formula; space group; system; lab value; functional; remark; result
orthorhombic ordered In0.5Ga0.5P0.5As0.5; Pmm2; -; -; DFT-PBE; -; heat of formation -0.28 eV atom⁻¹
CuSbOS; R3m; at 8 GPa; -; SevenNet-0 (machine-learned potential); -; wavenumber of the lowest-lying optical phonon at the Brillouin zone centre (negative if imaginary) 63.04 cm^-1
orthorhombic Sr2V3Ag2O10; Fmm2; -; -; PBE+U; -; "unit cell dimension a 5.666 Å; unit-cell edge length b 27.48 Å; c-axis length 5.729 Å"
orthorhombic CoBC12P; Ima2; -; -; DFT-PBE; -; "unit cell dimension a 5.843 Å; unit-cell edge length b 8.567 Å; c-axis length 9.027 Å"
tetragonal HfZr2SnO8; P-4m2; -; -; DFT-PBE; -; heat of formation -2.96 eV atom⁻¹
hexagonal FeTe; P63/mmc; +1% uniaxial strain along [0001]; -; DFT (r2SCAN); -; net magnetization 1.05 Bohr magnetons per atom
cubic lithium zinc arsenide; F-43m; in the unit cell of LiZnP; -; DFT-PBE; -; me* 0.30 m_e
HgSbSeS2; -; sheet, +3.2% biaxial strain in its plane; -; HSE06@PBE; -; calculated bandgap 2.09 eV
tetragonal Mn2Fe2CoNi3; P4mm; -; -; DFT-PBE; doubtful; net magnetization 0.08 Bohr magnetons per atom
AsSbSeTe2; -; two-dimensional crystal; -; DFT-PBE; -; calculated bandgap 0.68 eV
h-BN; P63/mmc; +3.38% shear strain between [1-100] and [11-20]; -; GFN1-xTB (tight binding); -; "E_strained − E_unstrained 9.882 meV atom⁻¹; shearing stress (τ) 10.20 GPa"
rhombohedral Mn3SbO4F3; R3; -; -; PBE+U; -; largest on-site spin moment 4.620 μB
monoclinic Fe3PdNi2; C2/m; (001)-plane biaxial strain: +2%; -; DFT-PBEsol; -; net magnetization 1.60 Bohr magnetons per atom
Li2Mn5Si4O14; P1; -; -; DFT (r2SCAN); -; net magnetization 0.20 Bohr magnetons per atom
BP; F-43m; on the lattice of BAs; "unstrained BP (F-43m): refractive index 3.32 (at 488 nm, 298 K, Brewster angle); unstrained BP (zinc-blende, F-43m): electronic permittivity 8.2"; DFT (r2SCAN); -; "direction-averaged optical dielectric constant 8.953; n_avg (long-wavelength limit, mean over directions) 2.992; Δn (ne − no) 0.000"
monoclinic NbW2Mo; P2/m; -; -; DFT-PBE; -; wavenumber of the lowest-lying optical phonon at the Brillouin zone centre (negative if imaginary) 143.0 cm^-1
tetragonal Ba2ZrSnO6; P4/mmm; uniaxial [100] strain of +0.5%; -; SevenNet-l3i5+D3(BJ) (machine-learned potential); -; volume 14.8 A^3/atom
rhombohedral Zr2NO; R-3m; at 5 gigapascals; -; DFT-PBEsol; -; "unit cell dimension a 3.195 Å; c-axis length 15.72 Å; D_calc 7.613 g/cm^3; mean distance to the closest neighbouring atom 2.240 Å; shortest bond length from O to its first coordination sphere 2.311 Å; maximum distance from O to its first-shell neighbors 2.311 Å"
trigonal SnReS2Se2; P3m1; uniaxial [11-20] strain of -1%; -; PBE+D3(BJ); -; average transverse strain 0.470 %
hexagonal MoSb; P-6m2; -; -; DFT-PBEsol; -; "near-Fermi-level density of states (DOS, window half-width ≈ 0.2 eV) 0.482 states/eV per atom; average vF 5.268 10⁵ m/s"
trigonal ordered GaTe0.25Se0.625S0.125; P3m1; -; -; HSE06@PBE; -; calculated direct band gap 0.976 eV
orthorhombic PtAgCuAl; Pmmm; -; -; MACE-MPA-0 (machine-learned potential); without LO-TO splitting; highest Γ-point phonon frequency 242 cm^-1
orthorhombic FeCoPtNi; Pmmm; -; -; PET-OMat-S (machine-learned potential); -; heat of formation -0.15 eV atom⁻¹
rhombohedral Ba2BiSbO6; -; -; -; MACE-MPA-0 (machine-learned potential); doubtful: the cell is unstable against strain in DFT; B0 121 GPa
orthorhombic AgMnV2O6; Cmcm; -; -; PBE+U; -; volume 10.7 A^3/atom
rhombohedral TiRuCN; R3m; -; -; DFT (r2SCAN); -; volume 10.1 A^3/atom
epsilon-indium sulfide; -; -; In2S3 (β, I41/amd): band gap 2.0 eV; HSE06@PBE; -; calculated bandgap 1.62 eV
Mg4ZnO5; I4/m; -; -; DFT-PBE; -; heat of formation -2.41 eV atom⁻¹
beta-silicon nitride; P63/m; uniaxial [0001] strain of +1%; unstrained Si3N4 (P63/m): volume 10.39 Å³/atom (150 K, diffraction); DFT-PBEsol; -; volume 10.5 A^3/atom
rhombohedral BaB2ZrO6; R-3; (0001)-plane biaxial strain: -2%; -; DFT-PBEsol; -; calculated direct band gap 4.708 eV
monoclinic ordered HfTa1.5Nb0.5C3; Pm; (001) plane strained biaxially by -3%, remaining dimensions unchanged; -; DFT (r2SCAN); -; "near-Fermi-level density of states (DOS, window half-width ≈ 0.4 eV) 0.260 states/eV per atom; E_strained − E_unstrained 51.20 meV atom⁻¹; direction-averaged in-plane stress σip (positive for tension) -25.15 GPa"
LaYGeI2; -; two-dimensional crystal, +0.75% in-plane biaxial strain; -; PW91+SOC; -; mh* (harmonic average over directions) 0.446 m_e